Computed values

| formula | space group | functional | result | experiment |
|---|---|---|---|---|
| PtSe2 | P-3m1 | OFR2 | lattice constant a 3.734 Å; lattice parameter c 5.209 Å | a = 3.732, c = 5.072 Å (CdI2 type) |
| D022 VNi3 | I4/mmm | r2SCAN | lattice constant a 3.495 Å; lattice parameter c 7.147 Å | a = 3.542, c = 7.173 Å (D022) |
| Zr5Ge3 | P63/mcm | BEEF-vdW | lattice constant a 8.106 Å; lattice parameter c 5.628 Å | a = 8.049, c = 5.613 Å (hexagonal Mn5Si3-type, powder, XRD Rietveld refinement) |
| delafossite CoPdO2 | R-3m | revTPSS | lattice constant a 2.822 Å; lattice parameter c 17.811 Å | a = 2.83, c = 17.743 Å (delafossite) |
| Ba4Au3Ge20 | Pm-3n | revPBE | lattice constant a 11.053 Å | a = 10.797 Å (clathrate type I, 298 K) |
| cubic Hf3N4 | I-43d | rev-vdW-DF2 | lattice constant a 6.687 Å | a = 6.702 Å (powder) |
| CsErZnSe3 | Cmcm | MS2 | lattice constant a 4.102 Å; b-axis length 16.077 Å; lattice parameter c 10.794 Å | a = 4.117, b = 15.816, c = 10.857 Å (153 K, diffraction, on the paper's own axes) |
| tetragonal Ni3P | - | r²SCANh | lattice constant a 8.822 Å; lattice parameter c 4.314 Å | a = 8.954, c = 4.386 Å (tI32) |
| Ni3Sn-type LaAl3 | P63/mmc | RPBE | lattice constant a 6.746 Å; lattice parameter c 4.650 Å | a = 6.667, c = 4.616 Å (hexagonal, precipitate in Ti alloy) |
| Cu3Au-type PtCu3 | - | PBE+D3 | lattice constant a 3.671 Å | a = 3.682 Å (ordered Cu3Au type) |
| AgPd(IO3)3 | P-1 | optB86b-vdW | lattice constant a 7.145 Å; b-axis length 8.097 Å; lattice parameter c 8.504 Å; α 63.59 °; β 76.03 °; γ 82.53 ° | - |
| AlB2-type UB2 | - | revTPSS | lattice constant a 3.060 Å; lattice parameter c 3.970 Å | a = 3.136, c = 3.988 Å (AlB2 type) |
| CsYZnSe3 | Cmcm | PBEsol | lattice constant a 4.099 Å; b-axis length 15.799 Å; lattice parameter c 10.813 Å | a = 4.141, b = 15.815, c = 10.928 Å (153 K, diffraction, on the paper's own axes) |
| A15 Nb3Sn | - | RPBE | lattice constant a 5.350 Å | a = 5.293 Å (A15, 298 K) |
| La3Ni | Pnma | RPBE | lattice constant a 7.277 Å; b-axis length 10.414 Å; lattice parameter c 6.707 Å | - |
| RbCuZrS3 | Cmcm | revPBE+D3 | lattice constant a 3.697 Å; b-axis length 14.507 Å; lattice parameter c 9.686 Å | a = 3.76 Å (single crystal, 293 K, single-crystal X-ray diffraction, on the paper's own axes) |